CeP5O14 (Pmna): calculated and measured properties

Volume. Calculations give 13.28 Å³/atom with r2SCAN+U. Measurements give 13.10 Å³/atom (293 K, diffraction).